Compound, Symmetry, Case, observed, Functional, Remark, Theoretical bandgap [eV]
BiInY6O2, "Fm-3m, cubic", +1% uniaxial strain along [110], -, HSE06 hybrid DFT, -, 0.00
CaNi4O8, R-3m, -, -, r2SCAN meta-GGA, doubtful: the gap is so narrow that the bands may be crossed or inverted, 0.12
Cu4RhTa, "F-43m, cubic", -, -, HSE06 hybrid DFT, -, 0.00
Al4P3As, P-4m2, +2% biaxial strain in the (001) plane, -, DD-RSH-CAM, -, 2.08
Zn3BeO4, "P-4m2, tetragonal", -, -, DD-RSH-CAM, -, 4.71
Co4FeGe3, "P4/mmm, tetragonal", -, -, DFT-LDA, -, 0.00
α-N, "Pa-3, cubic", at 3 GPa, "N2 (Pa-3): optical gap = 8.5 eV (film, 6 K, VUV absorption)", DD-r²SCANH, -, 13.23
In4As3Sb, R3m, -0.5% biaxial strain in the (0001) plane, -, HSE06 hybrid DFT, -, 0.00
HfMnAu4, C2/m, -, -, HSE06 hybrid DFT, -, 0.00
PtTl2Br5Cl, "I4mm, tetragonal", -, -, HSE06 hybrid DFT, -, 2.11
ordered PtS0.5Se0.5, "P-4m2, tetragonal", -2% uniaxial strain along [110], -, WC, -, 0.15
CaFeO2, P4/mmm, on the lattice of CaCuO2, -, DFT (PBEsol), -, 0.00